First-principles data

PBE run on Hf4Ru2BN [P-3m1, trigonal], on the lattice of Hf4Mo2BN finished: density of states within about 0.2 eV of the Fermi energy = 0.743 states/eV per atom
r2SCAN run on WC (tungsten carbide) [P63mc, hexagonal] finished: density of states within about 0.2 eV of the Fermi energy = 0.393 states/eV per atom
PBEsol run on Na2Cd2CTe [Pmm2] finished: density of states within about 0.2 eV of the Fermi energy = 0.049 states/eV per atom
LDA run on WSiC2 [P63mc], +1.5% biaxial strain in the (0001) plane finished: density of states within about 0.2 eV of the Fermi energy = 0.478 states/eV per atom
LDA run on CoCu [P-6m2], +2.25% biaxial strain in the (10-10) plane, other dimensions held finished: density of states within about 0.2 eV of the Fermi energy = 1.173 states/eV per atom, average vF = 2.795 10⁵ m/s, spin polarization ratio near the Fermi energy = -66.91 %, largest atomic spin magnetic moment = 1.475 Bohr magnetons, strain energy = 14.27 meV/atom, ⟨σ∥⟩ (tension positive) = 9.477 GPa
PBEsol run on cubic perovskite BaNbO3, +1.5% shear strain between [110] and [001] finished: density of states within about 0.2 eV of the Fermi energy = 0.245 states/eV per atom, strain energy = 0.756 meV/atom, shear stress τ = 1.206 GPa
PBE run on AuAgIn2Sn6 [C2] finished: density of states within about 0.2 eV of the Fermi energy = 0.424 states/eV per atom
LDA run on BC2As [Pmm2, orthorhombic], +2% biaxial strain in the (100) plane finished: density of states within about 0.2 eV of the Fermi energy = 0.032 states/eV per atom, strain energy = 14.04 meV/atom, ⟨σ∥⟩ (tension positive) = 12.24 GPa
rev-vdW-DF2 run on WZrS3Se [P3m1], at 2 GPa finished: density of states within about 0.2 eV of the Fermi energy = 0.284 states/eV per atom
PBE run on NaLiNbO2 [P3m1, trigonal], at 10 GPa finished: density of states within about 0.2 eV of the Fermi energy = 0.326 states/eV per atom
LAK run on Hg2HfZrSi2 [P-3m1, trigonal] finished: density of states within about 0.2 eV of the Fermi energy = 0.645 states/eV per atom
PBE run on Ir2PtNiSi4 [Pm, monoclinic] finished: density of states within about 0.2 eV of the Fermi energy = 0.204 states/eV per atom
PBE run on Mo3Fe3Sn2 [Amm2], +2.4% uniaxial strain along [001] finished: density of states within about 0.2 eV of the Fermi energy = 0.609 states/eV per atom, spin polarization ratio near the Fermi energy = 5.79 %, largest atomic spin magnetic moment = 2.476 Bohr magnetons
r2SCAN+D4 run on In2GaTe2Se [Immm, orthorhombic], at 3 GPa finished: density of states within about 0.2 eV of the Fermi energy = 0.327 states/eV per atom
PBE run on Ta2SiS2 [R-3m, rhombohedral], -1.5% biaxial strain in the (0001) plane finished: density of states within about 0.2 eV of the Fermi energy = 0.409 states/eV per atom
SCAN run on RhCuAl4 [Cmmm], at 5 GPa finished: density of states within about 0.2 eV of the Fermi energy = 0.379 states/eV per atom
PBEsol run on NaPtGe3 [I4mm, tetragonal], on the lattice of SrPtGe3 (remark: doubtful) finished: density of states within about 0.2 eV of the Fermi energy = 0.390 states/eV per atom
rev-vdW-DF2 run on MoSnSe4 [P-6m2, hexagonal] finished: density of states within about 0.2 eV of the Fermi energy = 0.328 states/eV per atom
PBEsol run on Cu2Sb-type manganese aluminum germanide, -2% uniaxial strain along [001] finished: density of states within about 0.2 eV of the Fermi energy = 0.579 states/eV per atom, spin polarization ratio near the Fermi energy = -60.07 %, largest atomic spin magnetic moment = 1.697 Bohr magnetons, strain energy = 4.276 meV/atom, tension-positive uniaxial stress = -4.659 GPa; vs experimental value: unstrained MnAlGe (P4/nmm): ordered moment 1.4 μB (powder, for Mn, neutron diffraction)
LAK run on TiTaRu2 [P4/mmm, tetragonal] finished: density of states within about 0.2 eV of the Fermi energy = 0.626 states/eV per atom, average vF = 3.521 10⁵ m/s
PBEsol run on InGaCuO4 [R3m], +1.5% uniaxial strain along [11-20] finished: density of states within about 0.2 eV of the Fermi energy = 0.299 states/eV per atom, spin polarization ratio near the Fermi energy = -85.42 %, largest atomic spin magnetic moment = 0.593 Bohr magnetons
PBE run on InAuSb2 [P3m1], on the lattice of InGaSb2 finished: density of states within about 0.2 eV of the Fermi energy = 0.868 states/eV per atom, single-crystal elastic constant C11 = 42.19 GPa, single-crystal elastic constant C12 = 36.76 GPa, single-crystal elastic constant C13 = 49.22 GPa, single-crystal elastic constant C33 = 45.04 GPa, single-crystal elastic constant C44 = 0.63 GPa
PBEsol run on ordered Nb0.5Ta0.5C [P4/mmm, tetragonal] finished: density of states within about 0.2 eV of the Fermi energy = 0.329 states/eV per atom, average vF = 8.750 10⁵ m/s, isotropic shear modulus μ (Hill approximation) = 226.6 GPa, isotropic Young's modulus in the Voigt–Reuss–Hill (VRH) scheme = 554.2 GPa, single-crystal elastic constant C11 = 623.1 GPa, single-crystal elastic constant C12 = 243.3 GPa
PBE run on PbCuH4 [P4/mmm, tetragonal], on the lattice of PbCdH4 finished: density of states within about 0.2 eV of the Fermi energy = 0.322 states/eV per atom
PBE+D3(BJ) run on Ca3Hg2 [P4/mbm, tetragonal], +0.75% biaxial strain in the (110) plane finished: density of states within about 0.2 eV of the Fermi energy = 0.786 states/eV per atom
rSCAN run on LuIn3 [Pm-3m, cubic] finished: density of states within about 0.2 eV of the Fermi energy = 0.406 states/eV per atom
PBE run on rock-salt tantalum monocarbide, -2.4% biaxial strain in the (001) plane finished: density of states within about 0.2 eV of the Fermi energy = 0.308 states/eV per atom, average vF = 9.707 10⁵ m/s, ⟨σ∥⟩ (tension positive) = -21.83 GPa
revPBE run on LaPd2As2 [I4/mmm, tetragonal] finished: density of states within about 0.2 eV of the Fermi energy = 0.341 states/eV per atom
PBE+SOC run on TiNbSi2 [Cmmm], +2.4% biaxial strain in the (001) plane, other dimensions held finished: density of states within about 0.2 eV of the Fermi energy = 0.534 states/eV per atom
PBE+D3(BJ) run on ZrV2SSe5 [P3m1], on the lattice of ZrSn2SSe5 finished: density of states within about 0.2 eV of the Fermi energy = 0.690 states/eV per atom, spin polarization ratio near the Fermi energy = 82.93 %, largest atomic spin magnetic moment = 1.389 Bohr magnetons
r2SCAN run on Pt2Si [I4/mmm], +3.6% biaxial strain in the (110) plane finished: density of states within about 0.2 eV of the Fermi energy = 0.255 states/eV per atom, average vF = 10.71 10⁵ m/s, strain energy = 52.89 meV/atom, ⟨σ∥⟩ (tension positive) = 14.25 GPa
PBEsol run on Hf2CN [R-3m, rhombohedral], -2% biaxial strain in the (0001) plane finished: density of states within about 0.2 eV of the Fermi energy = 0.224 states/eV per atom, average vF = 9.009 10⁵ m/s, ⟨σ∥⟩ (tension positive) = -12.21 GPa